First-principles data

r²SCAN run on Zr6MnBi2 (space group P-62m) finished: shear modulus of elasticity = 51 GPa, elastic modulus = 132 GPa
r²SCAN run on Lu3InO (space group Pm-3m) finished: ΔHf = -1.45 eV per atom
r2SCAN+U run on dinickel orthosilicate olivine finished: volume = 10.2 Å³ per atom [lab value: volume = 10.10 Å³/atom (298 K, diffraction)]
r2SCAN+rVV10 run on La2CoSb3 (space group P-1) (remark: the magnetic order is undecided) finished: maximum atomic magnetic moment μ_max = 2.03 μB, magnetization = 0.13 T, absolute value of the spin polarization at EF = 27 %
r2SCAN+rVV10 run on PbSn6GeS8 (space group Pm) finished: crystallographic density Dx = 5.31 g/cm3, decomposition energy ΔEd (compound minus competing phases) = 15 meV/atom, atomisation energy per atom = 3.79 eV per atom
r2SCAN+U+rVV10 run on Fe14O21·3H2O (space group C2) finished: decomposition energy ΔEd (compound minus competing phases) = 49 meV/atom
r²SCAN run on Sr6CoRuSi (space group P21/m) finished: calculated energy gap = 0.00 eV
r2SCAN+rVV10 run on NbRuS4 (space group C2/c) finished: volume = 18.7 Å³ per atom
the RPA on formation and cohesion (on r2SCAN's orbitals) run on NiBe2 (space group I4/mmm) finished: E_f (RPA) = -0.29 eV per atom, RPA atomization energy per atom = 3.83 eV per atom
r²SCAN run on NaAgFe2S4 (space group P21) finished: ΔHf = -0.67 eV per atom
r²SCAN run on CsK6NaGe4Si4 (space group P21/c) finished: net magnetization = 0.00 μB/atom
r2SCAN+U run on Fe3AsO6 (space group R3) finished: bulk modulus = 28 GPa